Computed values

At the r²SCAN level, Hf8Nb24BC32 (R3m, #160) (NSP calculation) shows a density of 9.04 g/cm³, a cohesive energy of 7.69 eV/atom and a states at Fermi level of 0.377 per eV per atom.
According to r²SCAN, the (100) face of Sr4In2N (I4_1/amd, #141) has a surface energy of 0.62 J/m².
At the r2SCAN+rVV10 level, NiOsSb4 (P2/m, #10) shows a formation energy of -0.10 eV per atom.
At the r2SCAN+U+rVV10 level, Ba2V3O9 (P21) shows a magnetic moment of 0.00 μB per atom.
At the the study of adsorption in HSE06 (starting from r2SCAN+rVV10's structures) level, the (112) face of NbP (niobium phosphide) (I4_1md, #109) (slab: large) shows an adsorption energy of CO by HSE06 of -1.82 eV.
According to r²SCAN, Sc3CO2 (C2/m, #12) has a volume of 11.6 Å³ per atom.
According to the study of adsorption in HSE06 (starting from r2SCAN+rVV10's structures), the (20-1) surface of TaNb2Te6 (C2/m) has an adsorption energy of H by HSE06 of 0.23 eV.
In experiments on La4Rh3 (I-43d), the volume is 25.70 Å³/atom (diffraction). According to r²SCAN, La4Rh3 (I-43d, #220) has a volume of 25.9 Å³ per atom.
At the a learned potential, on slabs that it relaxed and DFT didn't level, InNbTeO5(TeO3) (Pca2_1, #29) shows a mean surface energy of the equilibrium shape, from slabs that a learned potential relaxed and DFT didn't of 1.06 J/m², a share of the equilibrium shape on its main form of face, from slabs that a learned potential relaxed and DFT didn't of 33 %, a flatness of the equilibrium shape, from slabs that a learned potential relaxed and DFT didn't of 1, an elongation of the equilibrium shape, from slabs that a learned potential relaxed and DFT didn't of 1.104 and a sphericity of the equilibrium shape, from slabs that a learned potential relaxed and DFT didn't of 0.94.
At the r²SCAN level, Sc3AlN2 (P63/mmc) shows a share of the equilibrium shape on {0001} of 11.7 %.
At the r²SCAN level, sigma-V2Co shows a formation energy of -0.13 eV per atom.
At the r²SCAN level, BeZnSi2P4 (I-4, #82) shows a bulk modulus of 97 GPa.
At the RPBE level, the (010) surface of CaAg (Cmcm) shows an adsorption energy of N by RPBE of 0.20 eV.
At the the study of a defect (r2SCAN, against HSE06's band edges) level, interstitial H in Bi2Mo3O12 (P21/c) shows a defect's formation energy in mid-gap, under the growth that favours it of -0.16 eV.
As measured, Cu2GaAlTe4 (alloy, I-42d) has a band gap of 1.42 eV (nanostructure). At the HSE level, Cu2GaAlTe4 (I-4, #82) shows a theoretical least direct gap of 1.68 eV, a density of 5.51 g/cm³ and an energy above competing phases of 0 meV/atom.
At the r²SCAN level, TlO(OH) (Pmn2_1, #31) shows a volume of 11.3 Å³ per atom.
At the r²SCAN level, NiAs-type NiPb shows a formation energy of 0.07 eV per atom.
At the r2SCAN+rVV10 level, the (120) surface of Ag2HgGeSe3S (Pmn21) (remark: perhaps lowered by a distortion) shows a surface energy of 0.28 J/m².
According to an estimate of Ce³⁺'s light (PBEsol ΔSCF and a learned potential's force constants, scaled to measurement), KNa2GdBr6 (R3, #146) has an estimated energy of Ce³⁺'s 5d-4f emission of 3.52 eV.
According to r²SCAN, Pr2MgIr2 (Immm, #71) has a bulk modulus of 89 GPa.
According to HSE, Sn2O3 (tin sesquioxide) (P2_1/c, #14) has a theoretical band gap of 2.48 eV.
According to r²SCAN, Mg2Rh3Ga (Cmmm, #65) has a shear modulus of 82 GPa and a Young's modulus of 208 GPa.
According to the study of doping limits (r2SCAN+rVV10, against HSE06's band edges), Tl3AgTe2 (P2_1/c, #14) has a n-type doping limit below the conduction-band bottom of 0.18 eV and a p-type doping limit above the valence-band top of 0.07 eV.
According to r²SCAN, ordered GeSe0.8S0.2 (C2/m, #12) has a volume of 21.7 Å³ per atom.
At the G0W0@r2SCAN level, HgAl2Se2 (R-3m, #166) shows a theoretical band gap by G0W0 of 2.51 eV.
According to r²SCAN, Tl4Nb4O13 (Pmma, #51) (element: Tl) has a mean screening shift of Tl 4f7/2 of 1.10 eV.
At the r²SCAN level, U3TiSn5 (P6_3/mcm, #193) shows a volume of 25.2 Å³ per atom.
At the r²SCAN level, MnAu2 (I4/mmm, #139) shows a bulk modulus of 130 GPa.
According to r2SCANh, WSi15C16 (I-43m, #217) has a largest atomic moment of 0.79 μB and a magnetisation of 0.00 T.
Experimentally, KAu2 (P63/mmc) has a volume of 22.34 Å³/atom (diffraction). At the r²SCAN level, C14 Laves phase KAu2 (P6_3/mmc, #194) shows a volume of 22.8 Å³ per atom.
According to r²SCAN, Ga8RhTa7F48 (P1, #1) has a volume of 17.2 Å³ per atom.
According to r²SCAN, CsBaFe4As4 (P4/mmm, #123) has a volume of 22.9 Å³ per atom.